Computed values

crystal, space group, functional, "V_MLIP (MLIP-relaxed geometry, not DFT-relaxed) [Å3/atom]", "MLIP formation energy (MLIP-relaxed structure, no DFT relaxation) [eV per atom]", "MLIP energy above competing phases (MLIP-relaxed structure, no DFT relaxation) [meV/atom]", experiment
MgNb2O6, P-31m, "a learned potential, on a structure that the potential relaxed and DFT didn't", 11.46, -2.886, 109, "MgNb2O6 (Pbcn): volume = 11.31 Å³/atom (diffraction), formation enthalpy = -2576 kJ/mol (powder, DSC heat of reaction of MgO with Nb2O5)"